MACE-MPA-0 (machine-learned potential) predicts that Cr4N (Cmmm) (at 5 GPa) (remark: without LO-TO splitting) has a highest phonon wavenumber at q = 0 (without LO–TO splitting) of 635 cm-1.
DFT (PBEsol) predicts that Ba₂LiAuAs₂ (P6̄m2, No. 187) (+2% biaxial strain in the (10-10) plane, other dimensions held) (remark: without LO-TO splitting) has a highest phonon wavenumber at q = 0 (without LO–TO splitting) of 341 cm-1.
rVV10 gives Sn₂S₃Te (P3m1, No. 156) (remark: without LO-TO splitting) a highest phonon wavenumber at q = 0 (without LO–TO splitting) of 303 cm-1.
PET-OMat-S (machine-learned potential) predicts that ZnSb₂ (I4₁22, No. 98) (remark: without LO-TO splitting) has a highest phonon wavenumber at q = 0 (without LO–TO splitting) of 153 cm-1.
PET-MAD-S 1.6 (machine-learned potential) gives NiSi (Pmmn, No. 59) (+4.5% shear strain between [010] and [100]) (remark: without LO-TO splitting) a highest phonon wavenumber at q = 0 (without LO–TO splitting) of 428 cm-1. Measurements on NiSi (Pnma) find a highest zone-centre phonon of 398 cm⁻¹ (film, Raman scattering at room temperature).
r2SCAN+D3(BJ) gives Li₂OsCl₆ (R3̄, No. 148) (remark: doubtful: the run may have ended in a false, metastable or unconverged electronic or spin state; without LO-TO splitting) a highest phonon wavenumber at q = 0 (without LO–TO splitting) of 366 cm-1.
PET-OMAD-S+D3(BJ) (machine-learned potential) gives Bi₄Te₃S₃ (Pmn2₁, No. 31) (remark: without LO-TO splitting) a highest phonon wavenumber at q = 0 (without LO–TO splitting) of 255 cm-1.
DFT (LDA) predicts that Ag₂AsS₃ (Imm2, No. 44) (remark: without LO-TO splitting) has a highest phonon wavenumber at q = 0 (without LO–TO splitting) of 363 cm-1.
DFT (r2SCAN) predicts that CaIn₂PbBr₆ (R3, No. 146) (+3% uniaxial strain along [0001]) (remark: without LO-TO splitting) has a highest phonon wavenumber at q = 0 (without LO–TO splitting) of 179 cm-1.
DFT (LDA) gives AlBiSe (P21/m) (+2.4% uniaxial strain along [010]) (remark: without LO-TO splitting) a highest phonon wavenumber at q = 0 (without LO–TO splitting) of 382 cm-1.
BEEF-vdW gives Ba₂TiFeO₆ (Fm3̄m, No. 225) (remark: without LO-TO splitting) a highest phonon wavenumber at q = 0 (without LO–TO splitting) of 637 cm-1.
DFT (LDA) gives NaSr₂O₆I (R3̄, No. 148) (remark: without LO-TO splitting) a highest phonon wavenumber at q = 0 (without LO–TO splitting) of 697 cm-1. Experimentally, NaSr2O6I (P21/c) has a highest zone-centre phonon of 725 cm⁻¹ (powder, Raman spectroscopy).